Simulation summary

Formula, Symmetry, System, Functional, Volume [Å³/atom], expt.
Cu4Cl3Br, P3m1, +1.2% uniaxial strain along [1-100], GFN1-xTB (tight binding), 21.8, -
AlGa3N4, P3m1, -, PET-OMAD-S+D3(BJ) (machine-learned potential), 11.0, -
TiBiO3, Pm-3m, at 2 gigapascals, DFT (PBE), 12.4, -
TiZrHf2O8, Pm, "biaxial ε∥ = -1.5%, (001) plane", DFT (PBEsol), 10.9, -
Sb2TiAlO6, Pmm2, -, rev-vdW-DF2, 12.4, -
orthorhombic magnesium germanium nitride, -, -, MACE-MPA-0 (machine-learned potential), 12.2, -
GeSi5C5Sn, P3m1, +1% biaxial strain in the (0001) plane, PET-OMat-S (machine-learned potential), 13.0, -
anti-CdI2-type dititanium oxide, -, -, SevenNet-0 (machine-learned potential), 12.3, -
Ga5InN6, Cm, -, GFN1-xTB (tight binding), 13.6, -
Pd4Y3, R-3, +4.5% strain applied along the [0001] axis, DFT (PBEsol), 20.2, -
Ge2BiGaTe5, R3m, -, rev-vdW-DF2, 29.5, -
CrB-type nickel monoboride, -, -1.5% strain applied along the [001] axis, PET-MAD-S 1.6 (machine-learned potential), 7.8, unstrained NiB (Cmcm): volume = 8.02 Å³/atom (diffraction)
TaRu3, Pm-3m, -, r2SCAN meta-GGA, 14.6, -
AlInSb2, R3m, at 1.5 gigapascals, DFT (PBE), 32.2, -
Ga2TeSe, P3m1, -0.8% uniaxial strain along [11-20], PBE+D3(BJ), 27.1, -
LuAP, R3m, "biaxial ε∥ = -2%, (0001) plane", PET-OMat-S (machine-learned potential), 11.2, -